First-principles data

HSE06 hybrid DFT predicts that Sr2MgTeO6 [No. 12] has a theoretical smallest valence-to-conduction band separation at the same k-point of 4.66 eV.
HSE06 hybrid DFT gives KMgAs [P4/nmm] a theoretical smallest valence-to-conduction band separation at the same k-point of 2.06 eV.
HSE06 hybrid DFT gives ordered Ga0.75Al0.25P [No. 121] a theoretical smallest valence-to-conduction band separation at the same k-point of 2.31 eV, a crystal density of 3.66 g/cm3 and a decomposition energy ΔEd (compound minus competing phases) of 4 meV atom⁻¹.
HSE06 hybrid DFT predicts that Al2TeS2 [No. 9] has a theoretical smallest valence-to-conduction band separation at the same k-point of 2.28 eV.
HSE06 hybrid DFT gives Ca4IrO6 [R-3c] a theoretical smallest valence-to-conduction band separation at the same k-point of 1.39 eV, a crystal density of 5.31 g/cm3 and a decomposition energy ΔEd (compound minus competing phases) of 22 meV atom⁻¹.
HSE06 hybrid DFT predicts that ScNbO4 [No. 88] has a theoretical smallest valence-to-conduction band separation at the same k-point of 5.23 eV. In the lab, ScNbO4 (P2/c) shows an optical gap of 4.8 eV (from a fit with excitons, not a Tauc plot, at room temperature, by diffuse reflectance, on a powder).
HSE06 hybrid DFT predicts that Ag2ZrTeO6 [No. 148] has a theoretical smallest valence-to-conduction band separation at the same k-point of 3.65 eV, a crystal density of 7.18 g/cm3 and a decomposition energy ΔEd (compound minus competing phases) of 10 meV atom⁻¹.
HSE06 hybrid DFT gives GaOF [No. 62] a theoretical smallest valence-to-conduction band separation at the same k-point of 4.72 eV.
HSE06 hybrid DFT gives MgAl2SiN4 [I-42m] a theoretical smallest valence-to-conduction band separation at the same k-point of 4.69 eV.
HSE06 hybrid DFT gives KLiSe [No. 129] a theoretical smallest valence-to-conduction band separation at the same k-point of 3.64 eV.
HSE06 hybrid DFT gives Al(OH)3 [No. 19] a theoretical smallest valence-to-conduction band separation at the same k-point of 8.01 eV.
HSE06 hybrid DFT predicts that ordered Ga0.5Al0.5N [No. 156] has a theoretical smallest valence-to-conduction band separation at the same k-point of 4.21 eV and a theoretical Eg (with SOC) of 4.20 eV.